PBE+U run on BaMn₂Ge₂O₈ in P-1 finished: net magnetic moment = 0.61 μB per atom
SevenNet-0 (machine-learned potential) run on ZrMnCoAl in F-43m finished: lowest optical phonon at the zone centre (negative if imaginary) = 129.0 cm⁻¹
DFT-LDA run on Co₂Pt₃Ni in C2/m, -1.5% biaxial strain in the (001) plane finished: density of states within about 0.2 eV of the Fermi level = 1.119 states/eV per atom, spin polarisation near the Fermi level = -58.47 %, largest spin moment on one atom = 1.821 μB
MACE-MPA-0 (machine-learned potential) run on Sn₂ZrTiO₆ in P4mm finished: lowest optical phonon at the zone centre (negative if imaginary) = -26.16 cm⁻¹
r2SCAN+D3(BJ) run on HfSSe in P-3m1, P-3m1 order with 38% unlike pairs finished: volume = 23.6 Å³ per atom
PBE+U run on Mg2NiRhO5 in Cc finished: largest spin moment on one atom = 1.790 μB
DFT-LDA run on WNb₂VO₈ in Pm (remark: doubtful: it includes the strain energy of another functional's geometry) finished: formation energy = -2.79 eV per atom
WC run on Cu₃Co₅ in Pmm2 finished: net magnetic moment = 1.01 μB per atom
r2SCAN meta-GGA run on antiperovskite Fe₃AlC, -2.25% biaxial strain in the (110) plane, other dimensions held finished: calculated band gap = 0.00 eV
r2SCAN meta-GGA run on cubic perovskite CsSnI₃ finished: lattice constant a = 6.243 Å, density = 4.315 g/cm³, mean distance to the nearest neighbour = 3.380 Å, shortest distance from Sn to its first shell of neighbours = 3.122 Å, longest distance from Sn to its first shell of neighbours = 3.122 Å [lab value: a = 6.219 Å (α, cubic perovskite, high-temperature phase, stable above 426 K)]
SevenNet-0 (machine-learned potential) run on Zr₂SiN₄ in R3m finished: volume = 12.1 Å³ per atom
r2SCAN meta-GGA run on ZnHgSeTe in R3m (remark: without LO-TO splitting) finished: highest zone-center phonon frequency = 174 cm⁻¹
PBE+D3 run on BiS2 in C2/m finished: calculated smallest direct gap = 1.226 eV
HSE06@PBE run on HgZnPI in Pmm2, -1% biaxial strain in the (001) plane finished: calculated band gap = 2.08 eV
DFT (PBE) run on MnFe₂ in P-3m1, +1.5% biaxial strain in the (0001) plane (remark: doubtful) finished: energy relative to the unstrained cell = 6.693 meV/atom
Stillinger-Weber (force field) run on Cd₃Zn₃TeS₂Se₃ in P31m finished: shear modulus (Hill average) = 33.95 GPa, Young's modulus (Hill average) = 86.70 GPa, elastic constant C11 = 112.6 GPa, elastic constant C12 = 43.23 GPa, elastic constant C13 = 38.34 GPa, elastic constant C33 = 117.8 GPa
DFT-LDA run on Zn₂SeTe in P3m1, -2% biaxial strain in the (10-10) plane (remark: doubtful: the gap is so narrow that the bands may be inverted) finished: hole mass (harmonic mean over directions) = 0.155 m_e
DFT (PBEsol) run on OsRu₃Sb₈ in C2/m (remark: doubtful: the gap is so narrow that the bands may be crossed or inverted) finished: calculated smallest direct gap = 0.462 eV
DFT-LDA run on AlInO₃ in P6₃/mmc finished: lowest optical phonon at the zone centre (negative if imaginary) = 94.01 cm⁻¹, mean electronic relative permittivity = 3.929, long-wavelength refractive index (mean over directions) = 1.982, birefringence (extraordinary less ordinary index) = -0.061
rSCAN run on RbSrFe4As4 in C2/m finished: net magnetic moment = 0.82 μB per atom
PBEsol+D3(BJ) run on WMoTe₄ in P-6m2 finished: hole mass (harmonic mean over directions) = 5.597 m_e, shear modulus (Hill average) = 54.51 GPa, Young's modulus (Hill average) = 127.8 GPa, elastic constant C11 = 161.4 GPa, elastic constant C12 = 30.79 GPa
r2SCAN meta-GGA run on cubic K₂SiF₆ in Fm-3m finished: calculated band gap = 8.60 eV [lab value: optical gap 9.6 eV (powder, 7.3 K, exciton peak in synchrotron VUV luminescence excitation spectrum)]
PBE+U run on LiHgFeF6 in P-31c finished: formation energy = -2.48 eV per atom
MACE-MPA-0 (machine-learned potential) run on Ru₂PtPdSi₄ in Pm finished: shear modulus (Hill average) = 82.29 GPa, Young's modulus (Hill average) = 213.7 GPa
DFT (PBE) run on Al₃P₂As in Pmm2 finished: lattice constant a = 3.945 Å, lattice constant b = 11.84 Å, lattice constant c = 5.575 Å, density = 2.777 g/cm³, mean distance to the nearest neighbour = 2.401 Å, shortest distance from P to its first shell of neighbours = 2.380 Å
r2SCAN+SOC run on ThSn₃ in Pm-3m, on the lattice of ThRh3 finished: calculated band gap = 0.00 eV [lab value: unstrained ThSn3 (L1_2, Pm-3m): band gap 0 eV (a metal, no gap)]
r2SCAN meta-GGA run on WHfSi₂O₈ in Imm2, -1% biaxial strain in the (001) plane finished: lattice constant a = 6.161 Å, lattice constant b = 6.181 Å, lattice constant c = 6.067 Å, density = 7.855 g/cm³, mean distance to the nearest neighbour = 1.793 Å, shortest distance from Hf to its first shell of neighbours = 1.964 Å
rev-vdW-DF2 run on Ge₈SSe₃Te₄ in Pm, +2.4% uniaxial strain along [010], other dimensions held finished: hole mass (harmonic mean over directions) = 0.358 m_e, energy relative to the unstrained cell = 3.481 meV/atom, uniaxial stress, positive in tension = 1.779 GPa
DFT-LDA run on Mn2GaAlIn2 in P4mm (remark: not the ground state; doubtful: it includes the strain energy of another functional's geometry) finished: formation energy = 0.09 eV per atom
DFT-LDA run on Ga4P3As in Amm2, at 1.5 GPa finished: calculated smallest direct gap = 1.278 eV
DFT (PBEsol) run on NaInSTe in I2₁2₁2₁ finished: volume = 30.5 Å³ per atom
DFT (PBEsol) run on MnFePdNi₅ in Immm, -1.2% biaxial strain in the (010) plane finished: net magnetic moment = 1.19 μB per atom